Calculated properties

Compound	Space group	Case	observed	Functional	Result
hcp nickel	-	-	Ni (Fm-3m): ordered moment = 0.62 μB (for Ni, neutron scattering)	DFT (LDA)	density of states within about 0.2 eV of the Fermi level 1.975 states/eV per atom; mean Fermi velocity 2.013 10⁵ m/s; spin polarisation near the Fermi level -82.13 %; largest spin moment on one atom 0.640 μB
Mo3ZrC4	I4/mmm	-	-	DFT-HSE06	density of states within about 0.2 eV of the Fermi level 0.439 states/eV per atom
L12 Rh3Ti	-	[001] axis strained uniaxially by -1.5%	-	optB88-vdW	density of states within about 0.2 eV of the Fermi level 0.946 states/eV per atom; mean Fermi velocity 3.995 10⁵ m/s; energy relative to the unstrained cell 2.504 meV/atom; uniaxial stress, positive in tension -3.714 GPa
SnReS4	Cm	-	-	SCAN+rVV10	density of states within about 0.2 eV of the Fermi level 0.156 states/eV per atom
OsLaSi3	I4mm	-	-	LAK	density of states within about 0.2 eV of the Fermi level 0.360 states/eV per atom
InCuNiZr	F-43m	-	-	DFT-HSE06	density of states within about 0.2 eV of the Fermi level 0.289 states/eV per atom; mean Fermi velocity 5.348 10⁵ m/s; shear modulus (Hill average) 60.76 GPa; Young's modulus (Hill average) 158.8 GPa; elastic constant C11 189.6 GPa; elastic constant C12 111.0 GPa
Mo2NbHf	P4/mmm	-	-	HISS+SOC	density of states within about 0.2 eV of the Fermi level 0.901 states/eV per atom; mean Fermi velocity 5.115 10⁵ m/s
WHf2N3	Immm	-	-	HSE03+SOC	density of states within about 0.2 eV of the Fermi level 0.247 states/eV per atom